formula; symmetry; method; worst-case fractional loss of atoms except O and H by dissolution or volatilisation at pH 14 for potentials from 0.6 to 1.5 V [%]; Pilling–Bedworth ratio for the O-containing solids formed at the material's least stable point from 0.6 to 1.5 V at pH 14; max. ΔG_pbx (pH 14, 0.6 to 1.5 V) [eV/atom]
cubic quadruple perovskite CaMn7O12; -; a Pourbaix diagram (r²SCAN, with tabulated energies of ions and oxides); 100; 0.0; 0.35
CoO(OH); R3m; a Pourbaix diagram (r²SCAN+U, with tabulated energies of ions and oxides); 100; 0.0; 0.04
bismuth cobaltite; Pnma; a Pourbaix diagram (r²SCAN+U, with tabulated energies of ions and oxides); 100; 1.2; 0.14
Mn3O8Zn2; R-3m; a Pourbaix diagram (r²SCAN+U, with tabulated energies of ions and oxides); 100; 0.0; 0.23